SevenNet-l3i5 (machine-learned potential) predicts that ordered Cd0.25Zn0.75O (#8) has a formation energy per atom of -1.30 eV per atom.
GGA-PBE predicts that Sc2AlN3 (#146) has a m_e* of 0.77 m₀.
PW91 predicts that SiGe (Pmma) (+1.2% biaxial strain in the (100) plane) has a cell volume per atom of 22.5 Å3/atom.
r²SCAN gives Sn5Ge3 (Cm) (Cm order with 38% unlike pairs) a cell volume per atom of 30.4 Å3/atom.
GGA-PBE gives Cs3GaP2 (#15) a theoretical minimum direct band gap of 1.188 eV.
MACE-MPA-0 (machine-learned potential) gives Au4HfS4 (#121) a lowest q = 0 optical phonon frequency ν_opt (minus sign if imaginary) of -39.93 cm⁻¹.
GGA-PBE predicts that HoNi2Sb2 (#129) has a cell parameter a of 4.388 Å and a c of 10.07 Å.
As measured, Pd (Fm-3m) has a C11 of 227.1 GPa (single crystal, 300 K), a C12 of 177.1 GPa (single crystal, 293 K, ultrasonic) and a C44 of 71.7 GPa (at room temperature, on a single crystal). GFN1-xTB (tight binding) gives Pd (Fm-3m) a C11 of 149.6 GPa, a C12 of 151.3 GPa and a C44 of 17.18 GPa.
PBE+D3(BJ) gives WMoTe4 (P21/m) (+4.5% shear strain between [010] and [001]) a mean nearest-neighbour (NN) spacing of 2.728 Å, a shortest Mo nearest-neighbour distance of 2.697 Å and a longest Mo–neighbour distance in the first coordination sphere of 2.874 Å.
DFT-LDA gives HfZr2WF12 (#166) ([1-100] axis strained by +1.5%, remaining dimensions unchanged) a density of states within about 0.4 eV of the Fermi energy of 0.526 states/eV per atom, a strain energy of 2.477 meV/atom and a stress along the uniaxial loading direction (positive for tension) of 3.136 GPa.
LAK gives ZrSe (#194) (remark: doubtful) an average v_F of 3.765 10⁵ m/s.
DFT-LDA gives ordered Si0.5Ge0.25Sn0.25 (#51) (-0.8% strain applied along the [100] axis) a longest Si–neighbour distance in the first coordination sphere of 2.399 Å and an avg. transverse strain ε_T of 0.229 %.
optB88-vdW gives WC-type molybdenum mononitride (#187) (remark: without LO-TO splitting) a highest phonon wavenumber at q = 0 (without LO–TO splitting) of 473 cm⁻¹.
GGA-PBEsol gives Ag2CuAl (P3m1) (-1.6% uniaxial strain along [11-20]) an avg. transverse strain ε_T of 0.501 %.
GGA-PBE gives potassium yttrium tetrafluoride (#166) (shear strain of +4.5% between the [0001] and [1-100] directions) a mean nearest-neighbour (NN) spacing of 2.311 Å, a shortest F nearest-neighbour distance of 2.158 Å and a longest F–neighbour distance in the first coordination sphere of 2.500 Å.
GGA-PBE gives CdZn2O3 (#44) a cell parameter a of 3.366 Å, a unit-cell parameter b of 10.20 Å, a c of 4.815 Å, a crystallographic density D_x of 5.852 g/cm3, a mean nearest-neighbour (NN) spacing of 2.036 Å and a shortest Zn nearest-neighbour distance of 1.994 Å.